Calculated properties

triclinic YZr5O12 (P1); HSE06; calculated band gap in the presence of spin-orbit coupling: 2.26 eV
wurtzstannite Cu2CdGeS4, temperature: 300, carriers: holes, doping: 19; r2SCAN's bands with HSE06's correction to the gap (with spin-orbit coupling); calculated band gap in the presence of spin-orbit coupling: 1.66 eV [expt.: band gap = 2.05 eV (orthorhombic wurtzite-like, quoted from earlier experiment)]
orthorhombic Bi24Nb2O41 (P222); HSE06; calculated band gap in the presence of spin-orbit coupling: 2.39 eV
tetragonal Ra4Zr3TiO12 (P4/mmm); HSE06; calculated band gap in the presence of spin-orbit coupling: 3.20 eV; ρ: 8.04 g/cm^3; ΔE vs. competing phases: 18 meV atom⁻¹
trigonal YCuTe2 (P3m1), temperature: 600, carriers: electrons, doping: 19; r2SCAN's bands with HSE06's correction to the gap (with spin-orbit coupling); calculated band gap in the presence of spin-orbit coupling: 0.91 eV [expt.: YCuTe2 (low-temperature trigonal, P-3m1): band gap = 0.6 eV (ceramic)]
cubic Zn8Se7S (F-43m); HSE06; calculated band gap in the presence of spin-orbit coupling: 2.26 eV; ρ: 5.06 g/cm^3; ΔE vs. competing phases: 5 meV atom⁻¹
Mg14HgZnO16 (P4/mmm); HSE06; calculated band gap in the presence of spin-orbit coupling: 2.97 eV; ρ: 4.60 g/cm^3; ΔE vs. competing phases: 72 meV atom⁻¹
tetragonal Al2GeS (I-42d), temperature: 600, carriers: holes, doping: 19; r2SCAN's bands with HSE06's correction to the gap (with spin-orbit coupling); calculated band gap in the presence of spin-orbit coupling: 1.77 eV
ottemannite Sn2S3, temperature: 600, carriers: electrons, doping: 19; r2SCAN's bands with HSE06+D3's correction to the gap (with spin-orbit coupling); calculated band gap in the presence of spin-orbit coupling: 1.05 eV [expt.: Sn2S3 (Pnma): band gap = 1.09 eV]
tetragonal In2AsP (I-42d), temperature: 600, carriers: holes, doping: 19; r2SCAN's bands with HSE06+D3's correction to the gap (with spin-orbit coupling); calculated band gap in the presence of spin-orbit coupling: 1.02 eV
rhombohedral TlSbO3 (R-3), temperature: 300, carriers: holes, doping: 19; r2SCAN's bands with HSE06's correction to the gap (with spin-orbit coupling); calculated band gap in the presence of spin-orbit coupling: 3.16 eV
Mg2Ge2As3P (C2), temperature: 900, carriers: electrons, doping: 19; r2SCAN's bands with HSE06's correction to the gap (with spin-orbit coupling); calculated band gap in the presence of spin-orbit coupling: 1.73 eV
hexagonal MgCd7O8 (P-6m2); HSE06; calculated band gap in the presence of spin-orbit coupling: 1.19 eV; ρ: 6.57 g/cm^3; ΔE vs. competing phases: 40 meV atom⁻¹
monoclinic Rb2WO4 (C2/m), temperature: 900, carriers: electrons, doping: 19; r2SCAN's bands with HSE06's correction to the gap (with spin-orbit coupling); calculated band gap in the presence of spin-orbit coupling: 6.17 eV
monoclinic Zr3TiSn4O12 (Pm); r2SCANh; calculated band gap in the presence of spin-orbit coupling: 3.30 eV; ρ: 5.83 g/cm^3; ΔE vs. competing phases: 157 meV atom⁻¹
tetragonal ZnBeTe2 (P-4m2), gap: HSE06, wavelength: 589, thickness: 500; HSE06 (with r2SCAN's spin-orbit coupling added); calculated band gap in the presence of spin-orbit coupling: 2.23 eV; calculated difference between the minimum direct and fundamental band gaps including spin–orbit coupling: 0.27 eV
tetragonal BaSe2S (P-42_1m); derived from HSE06 and from r2SCAN's bands fitted to HSE06's (with spin-orbit coupling); calculated band gap in the presence of spin-orbit coupling: 1.86 eV
TiNb3O6 (R-3); derived from HSE06 and from r2SCAN's bands fitted to HSE06's (with spin-orbit coupling); calculated band gap in the presence of spin-orbit coupling: 1.39 eV
Li4Ta3NbO12 (R3); r2SCANh; calculated band gap in the presence of spin-orbit coupling: 4.98 eV; ρ: 6.80 g/cm^3; ΔE vs. competing phases: 1 meV atom⁻¹ [expt.: LiNb0.25Ta0.75O3 (alloy, R3c): band gap = 4.18 eV (diffuse reflectance)]